First-principles data

When Zn5SSe3Te in Imm2 (-1.6% biaxial strain in the (001) plane) is calculated with DFT (PBE), the unit-cell parameter a is 4.019 angstrom, the b is 4.020 angstrom, the c is 29.24 angstrom, the calculated density is 5.086 g/cm³, the mean nearest-neighbour (NN) spacing is 2.465 angstrom and the shortest Se nearest-neighbour distance is 2.474 angstrom.
We ran DFT (PBEsol) on CuBi in P6₃/mmc (+1.2% uniaxial strain along [1-100]) and found that its unit-cell parameter a is 4.376 angstrom, its c is 5.079 angstrom, its calculated density is 10.85 g/cm³, its mean nearest-neighbour (NN) spacing is 2.677 angstrom, its shortest Cu nearest-neighbour distance is 2.539 angstrom and its largest Cu–ligand distance in the first coordination shell is 2.821 angstrom.
When BaCaSi₄ in C222₁ is calculated with DFT (PBEsol), the unit-cell parameter a is 9.104 angstrom, the b is 9.298 angstrom, the c is 6.523 angstrom, the calculated density is 3.486 g/cm³, the mean nearest-neighbour (NN) spacing is 2.641 angstrom and the shortest Ba nearest-neighbour distance is 3.241 angstrom.
When wurtzite InSb is calculated with DFT (PBE), the unit-cell parameter a is 4.681 angstrom, the c is 7.700 angstrom, the calculated density is 5.377 g/cm³, the mean nearest-neighbour (NN) spacing is 2.871 angstrom, the shortest Sb nearest-neighbour distance is 2.871 angstrom and the largest Sb–ligand distance in the first coordination shell is 2.881 angstrom. As measured, InSb (F-43m) has a density of 5.8 g/cm³. As measured, InSb (P63mc) has a = 4.571, c = 7.522 Å (nanostructure, X-ray diffraction).
We ran DFT (PBEsol) on MgZrRuIn in P4mm (+1.5% uniaxial strain along [110]) and found that its unit-cell parameter a is 3.296 angstrom, its c is 6.932 angstrom, its calculated density is 7.311 g/cm³, its mean nearest-neighbour (NN) spacing is 2.795 angstrom, its shortest Ru nearest-neighbour distance is 2.698 angstrom and its largest Ru–ligand distance in the first coordination shell is 2.823 angstrom.
When Sc₂GaAl₃N₆ in P3m1 is calculated with DFT-LDA, the unit-cell parameter a is 2.977 angstrom, the c is 14.47 angstrom, the calculated density is 4.854 g/cm³ and the mean nearest-neighbour (NN) spacing is 2.077 angstrom.
We ran DFT (PBE) on monoclinic Na₂CO₃ (+0.75% biaxial strain in the (001) plane) and found that its unit-cell parameter a is 9.026 angstrom, its b is 5.380 angstrom, its c is 6.102 angstrom, its calculated density is 2.432 g/cm³, its mean nearest-neighbour (NN) spacing is 1.694 angstrom and its shortest O nearest-neighbour distance is 1.302 angstrom. Measurements on Na2CO3 (C2/m) find a = 8.905, b = 5.237, c = 6.045 Å (on the paper's own axes). Measurements on unstrained Na2CO3 (C2/m) find a density of 2.53 g/cm³ (printed as specific gravity).
We ran r2SCAN+D3(BJ) on Ga₈Se₅S₃ in P3m1 (+1% biaxial strain in the (0001) plane) and found that its unit-cell parameter a is 3.726 angstrom, its c is 31.63 angstrom, its calculated density is 4.580 g/cm³, its mean nearest-neighbour (NN) spacing is 2.413 angstrom, its shortest Se nearest-neighbour distance is 2.447 angstrom and its largest Se–ligand distance in the first coordination shell is 2.448 angstrom.
We ran DFT (PBEsol) on a two-dimensional structure of W₂Se₃Te (+1.5% uniaxial strain in its plane, at right angles to a shortest lattice vector) and found that its unit-cell parameter a is 3.316 angstrom, its b is 5.831 angstrom, its mean nearest-neighbour (NN) spacing is 2.557 angstrom, its vertical height h between the lowest and highest atoms is 3.538 angstrom, its shortest W nearest-neighbour distance is 2.526 angstrom and its largest W–ligand distance in the first coordination shell is 2.711 angstrom.
When W₇Mo in P-4m2 (-0.8% uniaxial strain along [001]) is calculated with DFT (PBE), the unit-cell parameter a is 5.093 angstrom, the c is 5.024 angstrom, the calculated density is 17.62 g/cm³, the mean nearest-neighbour (NN) spacing is 2.604 angstrom, the shortest W nearest-neighbour distance is 2.512 angstrom and the largest W–ligand distance in the first coordination shell is 3.114 angstrom.
When ScFeRh in Imma (+1.5% biaxial strain in the (001) plane) is calculated with DFT (PBE), the unit-cell parameter a is 4.895 angstrom, the b is 5.467 angstrom, the c is 7.034 angstrom, the calculated density is 7.188 g/cm³, the mean nearest-neighbour (NN) spacing is 2.621 angstrom and the shortest Fe nearest-neighbour distance is 2.447 angstrom.
We ran r2SCAN meta-GGA on TiNbMoSi₆ in P2 and found that its unit-cell parameter a is 4.710 angstrom, its b is 6.505 angstrom, its c is 4.719 angstrom, its calculated density is 5.362 g/cm³, its mean nearest-neighbour (NN) spacing is 2.534 angstrom and its conventional-cell β is 119.7 °.
When NaCoZr2F11 in C2/m is calculated with DFT (PBE), the unit-cell parameter a is 9.179 angstrom, the b is 6.804 angstrom, the c is 7.859 angstrom, the calculated density is 3.566 g/cm³, the mean nearest-neighbour (NN) spacing is 2.058 angstrom and the conventional-cell β is 116.1 °. Measurements on NaCoZr2F11 (C2/m) find a = 9.037, b = 6.7, c = 7.725 Å (diffraction, on the paper's own axes).
When HfIr₂TiO₈ in Pm (at 8 GPa) is calculated with r2SCAN meta-GGA, the unit-cell parameter a is 4.532 angstrom, the b is 3.125 angstrom, the c is 9.160 angstrom, the calculated density is 9.456 g/cm³, the mean nearest-neighbour (NN) spacing is 1.960 angstrom and the average nearest-neighbor distance at the 6-coordinate Ir site is 1.976 angstrom.
When cubic PbHfO₃ in Pm-3m is calculated with DFT (PBEsol), the unit-cell parameter a is 4.125 angstrom, the calculated density is 10.26 g/cm³ and the mean nearest-neighbour (NN) spacing is 2.233 angstrom.
We ran r2SCAN meta-GGA on Mg₂PH in P-6m2 (at 6 GPa) and found that its unit-cell parameter a is 4.133 angstrom, its c is 4.732 angstrom, its calculated density is 1.912 g/cm³, its mean nearest-neighbour (NN) spacing is 2.366 angstrom and its average nearest-neighbor distance at the 5-coordinate Mg site is 2.378 angstrom.